{"compound": "AgCu2I4", "space_group": "I-4", "method": "OFR2", "calculated bandgap [eV]": 0.00}
{"compound": "vanadium digermanide", "space_group": "P6_222", "method": "DFT (LDA)", "calculated bandgap [eV]": 0.00}
{"compound": "SrAsPN4", "space_group": "Cc", "method": "DFT (r2SCAN)", "calculated bandgap [eV]": 3.33}
{"compound": "stannite-type CZTS", "method": "DFT (r2SCAN)", "calculated bandgap [eV]": 0.33}
{"compound": "Ti3Ta2HfN6", "space_group": "P-6m2", "method": "optB86b-vdW", "calculated bandgap [eV]": 0.00}
{"compound": "InGa2As3", "space_group": "C2221", "method": "DFT (r2SCAN)", "calculated bandgap [eV]": 0.55}
{"compound": "RhYTe", "space_group": "F-43m", "system": "-0.8% biaxial strain in the (111) plane", "method": "r²SCAN0", "calculated bandgap [eV]": 1.75}
{"compound": "KTlRb2H4", "space_group": "Cmmm", "method": "revPBE0", "calculated bandgap [eV]": 2.98}
{"compound": "CsS", "space_group": "Immm", "method": "M06-SX", "calculated bandgap [eV]": 2.58}
{"compound": "Sr2ScNbO6", "space_group": "C2/m", "system": "+3.6% shear strain between [001] and [010]", "method": "hybrid DFT (HSE06)", "calculated bandgap [eV]": 4.56}
{"compound": "CrAuS2", "space_group": "R-3m", "system": "+2% biaxial strain in the (10-10) plane, other dimensions held", "method": "hybrid DFT (HSE06)", "calculated bandgap [eV]": 1.80}
{"compound": "AlZn3O4", "space_group": "I-42m", "method": "hybrid DFT (HSE06)", "calculated bandgap [eV]": 0.00}
{"compound": "Al3PAs2", "space_group": "P3m1", "system": "+2% uniaxial strain along [1-100], other dimensions held", "method": "DFT (r2SCAN)", "calculated bandgap [eV]": 1.69}
{"compound": "Ca3GaN", "space_group": "Pm-3m", "method": "DFT (PBEsol)", "calculated bandgap [eV]": 0.00}
{"compound": "sodium bismuth sulfide", "space_group": "R-3m", "system": "on the lattice of CuBiS2", "method": "hybrid DFT (HSE06)", "calculated bandgap [eV]": 1.24, "experiment": "NaBiS2 (alloy, Fm-3m): band gap 1.4 eV (nanostructure, optical absorption)"}
{"compound": "Sr4SSe3", "space_group": "P4/mmm", "method": "HSE03", "calculated bandgap [eV]": 2.94}
{"compound": "MgZn3Se2Te2", "space_group": "P3m1", "system": "-1.2% biaxial strain in the (0001) plane", "method": "evGW@r²SCAN", "calculated bandgap [eV]": 2.28}
{"compound": "TiSiP2", "space_group": "Pm", "system": "on the lattice of ZrSiP2", "method": "hybrid DFT (HSE06)", "calculated bandgap [eV]": 0.00}
{"compound": "LaCd", "space_group": "Cmcm", "method": "hybrid DFT (HSE06)", "calculated bandgap [eV]": 0.00}
{"compound": "ScSbSe", "space_group": "P4/nmm", "system": "+4.5% uniaxial strain along [001]", "method": "hybrid DFT (HSE06)", "calculated bandgap [eV]": 0.00}
{"compound": "CaAgRhH6", "space_group": "F-43m", "method": "hybrid DFT (HSE06)", "calculated bandgap [eV]": 3.35}
{"compound": "CoAl7", "space_group": "Fm-3m", "system": "on the lattice of CoPd7", "method": "LDA (VWN)", "calculated bandgap [eV]": 0.00}
{"compound": "Ag2Cu3Al3", "space_group": "R32", "system": "on the lattice of Ag2Zn3Al3", "method": "hybrid DFT (HSE06)", "calculated bandgap [eV]": 0.00}
{"compound": "LuY2F3Br6", "space_group": "C2/m", "method": "M06-SX", "calculated bandgap [eV]": 5.26}